First-principles data

Sc2Ga3N5 (space group Imm2, orthorhombic) was studied in r2SCAN0, where its atomic volume equals 12.4 A^3/atom.

Within PBEsol, molybdenum triboride (MoB3) (space group R-3m, rhombohedral) (ε_biax = +0.8% in the (0001) plane) is found to have an atomic volume of 9.1 A^3/atom.

Within GFN1-xTB (tight binding), In7P5Sb2 (space group R3m, rhombohedral) is found to have an atomic volume of 28.5 A^3/atom.

Hf2TiS4Se2 (space group P3m1, trigonal) was studied in HSE06+D3(BJ), where its atomic volume equals 21.0 A^3/atom.

Rb2H2S (space group I4/mmm) was studied in HSE06, where its atomic volume equals 23.9 A^3/atom.

TiSi2C3 (space group P3m1, trigonal) (ε_biax = -0.5% in the (10-10) plane) was studied in PET-OMAD-S+D3(BJ) (machine-learned potential), where its atomic volume equals 10.9 A^3/atom.

Within LDA, KLaO2 (space group R-3m, rhombohedral) (at 2.5 GPa) is found to have an atomic volume of 17.2 A^3/atom. When KLaO2 (R-3m) at ambient pressure is measured, the volume is 18.49 Å³/atom (diffraction).

MgGa2Te3Se (space group P1, triclinic) was studied in PBEsol, where its atomic volume equals 29.8 A^3/atom.

Within AM05, Al3C (space group R-3m, rhombohedral) is found to have an atomic volume of 13.3 A^3/atom.

Y3LuB4 (space group Cm, monoclinic) (ε_biax = +1.6% in the (001) plane) was studied in MS-B86bl (remark: doubtful: the cell isn't fully relaxed), where its atomic volume equals 18.4 A^3/atom.

Within HSE06, Mn3Co (space group P6_3/mmc, hexagonal) (remark: doubtful: a missing or small moment may come from starting with too little spin, or none) is found to have an atomic volume of 10.0 A^3/atom.

Within MS-B86bl, iridium (Ir) (space group I4/mmm, tetragonal) is found to have an atomic volume of 14.4 A^3/atom. In experiments on Ir (Fm-3m), the volume is 14.15 Å³/atom (diffraction).